Simulation summary

BaPb (space group Cmcm), -1.6% biaxial strain in the (001) plane | MACE-MPA-0 (machine-learned potential) | atomic volume: 41.6 Å³/atom
Mg2ZnO3 (space group P-3m1, trigonal), uniaxial strain ∥ [0001]: +1.6%, transverse dimensions constant | GGA-PBEsol | theoretical minimum direct band gap: 2.994 eV
BiNbSe4 (space group P-6m2, hexagonal) | PBE+D3(BJ) | density of electronic states g(E) within roughly 0.2 eV on either side of the Fermi level: 0.839 states/eV per atom
ZrSi2C3 (space group P3m1, trigonal) | HSEsol | theoretical electronic band gap: 0.62 eV
sphalerite-type cadmium telluride | GGA-PBEsol | aggregate shear-wave velocity VS: 1.552 km/s | ΘD (elastic): 160.0 K; vs experimental value: transverse speed of sound = 1.7 km/s (zincblende, 300 K), Debye temperature = 160 K (zincblende, calorimetric, low-temperature limit)
LiMnBi2 (space group P4/nmm, tetragonal) | PET-OMat-S (machine-learned potential) (remark: not the ground state; without LO-TO splitting) | highest phonon wavenumber at q = 0 (without LO–TO splitting): 195 cm-1
VRuO3 (space group R3c, rhombohedral) | SevenNet-l3i5 (machine-learned potential) (remark: doubtful: it relaxed to a cell whose proportions differ from the given one's by over 8%) | lowest optical phonon frequency at Γ (imaginary shown as negative): 58.33 cm-1
SnSiO4 (space group C2, monoclinic) | GGA-PBE (remark: doubtful) | reciprocal of the direction-averaged inverse hole effective mass: 4.977 m₀
Sn3Si2C3 (space group P3m1) | PET-OMat-S (machine-learned potential) | lowest optical phonon frequency at Γ (imaginary shown as negative): 30.05 cm-1
LuTiCo11 (space group Imm2, orthorhombic) | GGA-PBE | formation energy: -0.15 eV atom⁻¹
4H hexagonal elemental silver, initial space group P63/mmc | GGA-PBEsol | density of electronic states g(E) within roughly 0.2 eV on either side of the Fermi level: 0.271 states/eV per atom | G_VRH: 35.21 GPa | Young's modulus (Voigt–Reuss–Hill average): 96.15 GPa | total energy with respect to the face-centered cubic phase: 3.02 meV atom⁻¹ | ν (Hill average): 0.365 | longitudinal wave speed cL in a polycrystal: 3.927 km/s; vs experimental value: Ag (Fm-3m): Young's modulus = 75 GPa (293 K), longitudinal speed of sound = 3704 m/s (293 K); Ag (fcc, Fm-3m): shear modulus = 28 GPa, Poisson's ratio = 0.37 (annealed)
SnAl7 (space group P4/mmm, tetragonal) | GGA-PBE | atomic volume: 18.1 Å³/atom
TaNbCo4 (space group P-6m2, hexagonal) | GGA-PBE | theoretical electronic band gap: 0.00 eV
Ni3Cu3Sn2 (space group Pmm2, orthorhombic) | GGA-PBEsol | atomic volume: 13.0 Å³/atom
WO3 (space group Pm-3m), -0.5% biaxial strain in the (001) plane | GGA-PBEsol | atomic volume: 13.6 Å³/atom; vs experimental value: unstrained WO3 (P21/c): volume = 13.24 Å³/atom (diffraction)
KLiPbN2 (space group P-4m2, tetragonal) | GGA-PBE | bulk modulus K: 42 GPa
B2 cesium chloride | PBE+D3(BJ) | theoretical minimum direct band gap: 5.225 eV; vs experimental value: band gap = 8.3 eV (CsCl type, mostly low-temperature values)
CuAl2SiO6 (space group P-3m1, trigonal) | optB88-vdW | net spin moment: 0.10 Bohr magnetons per atom
ZrTiSi2 (space group Pmn2_1, orthorhombic), uniaxially strained by -4.5% along [010] | r²SCAN | first-shell Ti bond distance (max.): 2.754 Å | average transverse strain: 1.285 %
gallium(III) phosphide (GaP) (space group F-43m, cubic), same cell size and shape as GaAs | HSEsol | theoretical electronic band gap: 1.32 eV; vs experimental value: unstrained GaP (zincblende, F-43m): band gap = 2.25 eV (indirect)
W3Mo2Si10 (space group C2/m, monoclinic) | SevenNet-0 (machine-learned potential) | G_VRH: 59.85 GPa | Young's modulus (Voigt–Reuss–Hill average): 164.3 GPa | ν (Hill average): 0.372 | longitudinal wave speed cL in a polycrystal: 5.962 km/s | aggregate shear-wave velocity VS: 2.687 km/s | ΘD (elastic): 377.2 K
In2Al2AsSb3 (space group Pmm2) | GGA-PBEsol | atomic volume: 30.1 Å³/atom
Zn3S2Se (space group P3m1, trigonal), (11-20) in-plane biaxial strain of +2.4%, no out-of-plane cell relaxation | GW (G0W0 from PBEsol) | theoretical electronic band gap: 1.96 eV
Ba2ZrNbO6 (space group P4/mmm, tetragonal) | GGA-PBE | atomic volume: 14.8 Å³/atom
HgSiBi2 (space group P3m1) | PET-MAD-S 1.6 (machine-learned potential) | formation energy: 0.34 eV atom⁻¹
PbGeCTe (space group R3m, rhombohedral), same cell size and shape as PbSiCTe | optB88-vdW | theoretical electronic band gap: 0.00 eV
Heusler FeCo2In (space group Fm-3m), +2% uniaxial strain along [111], other dimensions held | GGA-PBE | net spin moment: 1.29 Bohr magnetons per atom
ZrNiSi2 (space group Pmn2_1, orthorhombic) | PET-OMat-S (machine-learned potential) | atomic volume: 14.5 Å³/atom
2H-SiGe | GGA-PBEsol | longitudinal wave speed cL in a polycrystal: 6.233 km/s | aggregate shear-wave velocity VS: 3.687 km/s | ΘD (elastic): 437.6 K
Fe3Pt4Ni5 (space group Pmmm), +1.2% uniaxial strain along [001] | r²SCAN | net spin moment: 1.28 Bohr magnetons per atom
KBa4P3O (space group I4/mcm, tetragonal) | revPBE+D3(BJ) | reciprocal of the direction-averaged inverse hole effective mass: 0.850 m₀
titanium monocarbide (TiC) (space group P6_3/mmc, hexagonal) | GGA-PBE | atomic volume: 12.2 Å³/atom; vs experimental value: TiC (Fm-3m): volume = 10.13 Å³/atom (diffraction)